Simulation summary

## AsAl2BN4 (Cm)
r2SCAN+rVV10 results
hole effective mass (harmonic mean over directions): 1.039 m_e

## intermetallic Ti2Ta2Co5Ni (P4mm), -2% uniaxial strain along [001]
PBEsol results
volume: 13 Å³ per atom

## barium strontium titanium oxide Ba2SrTi3O9 (Pmm2), +3% shear strain between [100] and [001]
PBE results
remark: doubtful: the cells may differ in a second way, such as a distortion that only some of them made, so their differences needn't come from the stated change
hole effective mass (harmonic mean over directions): 1.288 m_e
elastic strain energy: 2.213 meV atom⁻¹
shear stress τ: 2.358 GPa

## HfZrS4 (P21/m)
PBEsol results
volume: 19 Å³ per atom

## indium gallium phosphide InGaP2 (P3m1)
PET-OMat-S (machine-learned potential) results
volume: 24 Å³ per atom

## Co7Ge2Si2 (P3m1)
PET-OMat-S (machine-learned potential) results
lowest optical phonon frequency at Γ (imaginary shown as negative): 72.58 1/cm

## cadmium indium hafnium oxide CdIn2HfO6 (P-6m2)
r²SCAN results
formation energy per atom: -2.0 eV/atom

## indium gallium aluminum sulfide In2GaAlS6 (P-6m2)
GW (G₀W₀@PBE) results
calculated band gap: 0.9 eV

## cubic cesium lead bromide (Pm-3m)
PBE0@PBE results
calculated lowest direct band-gap energy E_dir: 2.879 eV

## potassium fluoride (Fm-3m), +0.8% biaxial strain in the (001) plane
r²SCAN results
volume: 19 Å³ per atom
lab value: unstrained KF (Fm-3m): volume = 19.11 Å³/atom (diffraction)

## rock-salt BaO (Fm-3m)
HSE06@PBE results
calculated band gap: 3.5 eV
lab value: band gap = 3.8 eV

## wurtzite GaSb (P63mc), +2% biaxial strain in the (10-10) plane, other dimensions held
PBEsol results
lowest optical phonon frequency at Γ (imaginary shown as negative): 41.51 1/cm

## tin molybdenum selenide SnMoSe4 (P-6m2)
optB88-vdW results
lowest optical phonon frequency at Γ (imaginary shown as negative): 29.44 1/cm

## α′-Ag3In (Pm-3m), at 10 GPa
SCAN results
calculated band gap: 0.0 eV

## fluorite-type tin dioxide
PBE results
remark: doubtful: the gap is so narrow that the bands may be crossed or inverted
calculated lowest direct band-gap energy E_dir: 1.508 eV
lab value: SnO2 (P42/mnm): band gap = 3.5 eV (approximate)

## Al2AsSb (P3m1), +3% uniaxial strain along [1-100]
PBE results
elastic strain energy: 6.394 meV atom⁻¹
σ (uniaxial, tension positive): 2.542 GPa

## hafnium titanium tantalum nitride HfTi2Ta3N6 (Pmm2), -1.5% uniaxial strain along [001]
PBE results
lattice constant a: 3.127 Å
length of lattice vector b: 4.388 Å
length of lattice vector c: 9.209 Å
mass density: 11.84 g/cm^3
nearest-neighbor distance averaged over all atoms: 2.172 Å
minimum first-shell distance around Ti: 2.140 Å

## calcium strontium titanium oxide Ca2SrTi3O9 (Amm2), -4.5% uniaxial strain along [100], other dimensions held
PET-MAD-S 1.6 (machine-learned potential) results
elastic strain energy: 27.18 meV atom⁻¹
σ (uniaxial, tension positive): -17.41 GPa

## thortveitite (scandium disilicate), +2% biaxial strain in the (001) plane
PBE results
elastic strain energy: 6.395 meV atom⁻¹
average in-plane normal stress (+ tensile, − compressive): 4.395 GPa

## scandium indium nitride Sc2InN3 (I4/mmm)
PET-MAD-S 1.6 (machine-learned potential) results
lowest optical phonon frequency at Γ (imaginary shown as negative): 145.6 1/cm

## MgO (Fm-3m)
r²SCAN results
formation energy per atom: -3.0 eV/atom
lab value: formation enthalpy = -601.7 kJ/mol, or -3.1181 eV/atom (298 K, coarse-crystalline)

## Mo3C2Si (P63/mmc)
SevenNet-l3i5 (machine-learned potential) results
remark: without LO-TO splitting
ω_max(Γ): 494 1/cm

## TlI (P63/mmc)
rev-vdW-DF2 results
formation energy per atom: -0.8 eV/atom
lab value: TlI (Cmcm): formation enthalpy = -0.6416 eV/atom (298 K)

## GeSi2N4 (Cc), -0.5% uniaxial strain along [010]
PBE results
lattice constant a: 6.596 Å
length of lattice vector b: 9.346 Å
length of lattice vector c: 5.726 Å
mass density: 4.249 g/cm^3
nearest-neighbor distance averaged over all atoms: 1.761 Å
minimum first-shell distance around Si: 1.728 Å

## cinnabar-type mercury selenide, -0.5% biaxial strain in the (0001) plane
SevenNet-l3i5+D3(BJ) (machine-learned potential) results
volume: 26 Å³ per atom
lab value: unstrained HgSe (F-43m): volume = 28.07 Å³/atom (diffraction)

## Ni2CuPb (P3m1)
PET-OMat-S (machine-learned potential) results
volume: 14 Å³ per atom

## InAlAsSb (R3m), at 2 GPa
PET-OMAD-S (machine-learned potential) results
volume: 28 Å³ per atom

## Ge2SSe3, sheet
PBE results
nearest-neighbor distance averaged over all atoms: 2.504 Å
geometric thickness (center to center of the outermost atoms): 3.142 Å
lattice constant a: 3.556 Å
length of lattice vector b: 12.45 Å
mean distance d_avg of the 6 nearest atoms from the Ge site: 2.546 Å

## vanadium oxytrifluoride (P2_1/c), -1.5% biaxial strain in the (010) plane
PET-OMat-S+D3(BJ) (machine-learned potential) results
volume: 14 Å³ per atom
lab value: unstrained VOF3 (P21/c): volume = 13.02 Å³/atom (183 K, diffraction)

## magnesium silicon nitride (P3m1)
PBEsol+D3 results
remark: doubtful: it includes the strain energy of another functional's geometry
formation energy per atom: -1.0 eV/atom

## potassium manganese oxide K2Mn6O7 (P4_2/mnm)
PBE+U results
formation energy per atom: -1.9 eV/atom

## NiBrI (R3m)
PBE+D3(BJ) results
volume: 25 Å³ per atom